O4 Sr1 (space group C2/c)
functional: MACE-MPA-0 (machine-learned potential)
remark: doubtful: it relaxed to a cell whose proportions differ from the given one's by over 8%
volume: 13.0 A^3/atom

RuMo2SiN2 (space group P4mm)
functional: PET-OMat-S (machine-learned potential)
heat of formation: -0.27 eV per atom

Cr1 Nb5 W4 (space group P4/mmm)
functional: N12
volume: 16.2 A^3/atom

InGa4P2N2Sb (space group Cm), at 5 GPa
functional: DFT-LDA
DOS within ~0.2 eV of EF: 0.100 states/eV per atom

tetragonal GeS2 (space group I-42d)
functional: r2SCAN meta-GGA
volume: 24.2 A^3/atom
experiment: volume = 22.88 Å³/atom (diffraction)

C3 Si1 Ta1 V5 (space group P3m1)
functional: r²SCAN+SOC
DOS within ~0.2 eV of EF: 0.613 states/eV per atom
maximum local spin moment: 0.617 μ_B
largest orbital moment magnitude on any atom: 0.006 μ_B

CuPN2 (space group I-42d), -0.8% biaxial strain in the (100) plane
functional: PET-OMat-S (machine-learned potential)
volume: 9.7 A^3/atom

Ca1 Cu2 O4 Sr1 (space group I4/mmm)
functional: AM05
DOS within ~0.2 eV of EF: 0.189 states/eV per atom